Computed values

Compound, Symmetry, Functional, Volume [Å³/atom], experimental value
BeIn2S4, #11, r²SCAN+rVV10, 21, -
TaTe4Zr, #12, r²SCAN+rVV10, 29, -
monoclinic HO2Y, -, r²SCAN+rVV10, 11, -
Co2GaV, #225, PBEsol, 11, volume = 12.08 Å³/atom (diffraction)
TiNiSi-type LaPdSn, -, PBEsol, 24, -
AlGaO3, #33, r²SCAN, 10, -
ClCsO6Sb4, #191, r²SCAN+rVV10, 23, -
K3SbSe4, #36, r²SCAN+rVV10, 31, K3SbSe4 (R3c): volume = 31.74 Å³/atom (diffraction)
PtZn2Zr, #225, r²SCAN, 16, -
BaCu2O2, I41/amd, r²SCAN, 16, volume = 16.48 Å³/atom (diffraction)
InAlTeO6, P312, r²SCAN, 11, -
O7P2Sr2, #15, r²SCAN+rVV10, 13, O7P2Sr2 (Pna21): volume = 14.42 Å³/atom (diffraction)
CsCl-type AlPt, -, PBE, 15, -
Y2Te2S, Immm, r²SCAN+rVV10, 31, -
As2BaPt2, #129, r²SCAN, 21, -
TmYBC2, I4mm, r²SCAN, 14, -